Simulation summary

Crystal	Space group	System	Method	Remark	Result	measured
Na3Pb2Cl7	C2/m, no. 12	-	HSE06 hybrid DFT	-	calculated minimum direct band gap 5.10 eV	-
Li2PbGeS4	I-42m, no. 121	-	HSE06 hybrid DFT	-	calculated minimum direct band gap 3.09 eV	-
Ba2Pt2S	R-3m, no. 166	-	HSE06 hybrid DFT	-	magnetic moment 0.0 μB/atom	-
CsInCl2F2	P4/mmm	-	r2SCAN meta-GGA	-	formation energy from the elements -2.3 eV per atom	-
YAuIn	P-62m, no. 189	-	phonons alone in r2SCAN, at 300 K	-	r2SCAN electron mean free path at 300 K 7.9 nm	-
SrAs3	C2/m, no. 12	-	r2SCAN+rVV10	-	plasmonic figure of merit −ε′/ε″ at 633 nm 0.00; reflectivity R(λ = 633 nm) 37 %; visible light transmission (VLT) at 10 nm film thickness 36 %; polarization contrast in reflectance at 633 nm 8 points	-
RbPb2Ta3O10	Amm2, no. 38	-	r2SCAN meta-GGA	or more	electron effective mass in the heaviest direction 50 m_0; effective hole mass m_h* along the direction of largest mass 50 m_0	-
BiSeBr	Pnma, no. 62	-	G₀W₀@r2SCAN (with r2SCAN's spin-orbit coupling added)	-	calculated G0W0+SOC direct–fundamental gap difference 0.05 eV	-
Hf3Mo3GeAs2	P-62m, no. 189	-	GGA-PBEsol	-	volume per atom 17 Å3/atom	-
Pb3Bi2Se6	R-3m, no. 166	-	r2SCAN+rVV10	-	ε(0) 86	-
CH3O2N	P-1, no. 2	element: O	r2SCAN, with a core hole	-	mean E_B(O 1s) with the core hole included 530.41 eV; range of O 1s core-level binding energies across sites 1.32 eV	-
SeI2	P4_2/mnm, no. 136	-	rev-vdW-DF2	-	volume per atom 41 Å3/atom	-
TeBr2Cl2	C2/c, no. 15	-	HSE06 hybrid DFT	-	calculated minimum direct band gap 3.45 eV	-
Nb2CoGa8	P4/mmm, no. 123	-	r2SCAN meta-GGA	-	current spin polarization P (majority minus minority) 0.0 %	-
Na3Sb(AsF6)2F6	P312, no. 149	-	r2SCAN meta-GGA	without LO-TO splitting	ω_max(Γ) 743 cm⁻¹	-
LiTe2	P-3m1	-	r2SCAN meta-GGA	-	calculated E_g 0.0 eV	-
ordered PdIn0.8Ga0.2	P4/mmm, no. 123	-	r2SCAN meta-GGA	-	magnetic moment 0.0 μB/atom	-
Rh2GeAs	Pmn21	-	anisotropic Eliashberg theory in r2SCAN	-	T_c (anisotropic Eliashberg, r2SCAN) 0.0 K	-
Cs2TiMoN4	F-43m, no. 216	-	DFT-LDA	-	formation energy from the elements -1.0 eV per atom	-
ScMg4	R-3m, no. 166	-	r2SCAN meta-GGA	-	volumetric mass density 2.07 g cm⁻³; decomposition energy ΔE_d (compound minus competing phases) 36 meV per atom; cohesive energy E_c 2.16 eV per atom; total DOS at the Fermi energy 0.61 per eV per atom	-
Sc2Sn7	I-4m2, no. 119	-	r2SCAN meta-GGA	-	decomposition energy ΔE_d (compound minus competing phases) 50 meV per atom; total DOS at the Fermi energy 0.45 per eV per atom	-
ScMoC2	Cmcm, no. 63	-	r2SCAN meta-GGA	-	RMS Fermi velocity v_F,rms 3.54 10⁵ m/s	-
CsAlTe2	I-4m2, no. 119	-	r2SCAN+rVV10	-	magnetic moment 0.0 μB/atom	-
Ag3O	P-31m	-	r2SCAN meta-GGA	-	volume per atom 15 Å3/atom	volume 15.16 Å³/atom (diffraction)
Ni4P5S3	R3, no. 146	wavelength: 633, thickness: 200	r2SCAN, from the optical spectrum	-	conduction-electron plasma energy 2.46 eV	-
K2AuC6	P-3m1, no. 164	-	r2SCAN+rVV10	-	plasmonic figure of merit −ε′/ε″ at 633 nm 0.00	-
Mg2ZnAsP	P2/m, no. 10	-	r2SCAN meta-GGA	-	magnetic moment 0.0 μB/atom	-
CsInSBr2	Cmce, no. 64	-	r2SCAN+rVV10	-	magnetic moment 0.0 μB/atom	-
Na5BrCl4	R-3m	-	r2SCAN meta-GGA	-	ε_elec from r2SCAN 2.48	-
NiCr2Se2S2	C2/m, no. 12	-	HSE06 hybrid DFT	-	calculated E_g 1.5 eV	-
UTeO5	Imma, no. 74	-	r2SCAN+rVV10	-	calculated E_g 1.7 eV	-
CaLaPt2Sb2	P-3m1, no. 164	-	r2SCAN meta-GGA	-	volume per atom 25 Å3/atom	-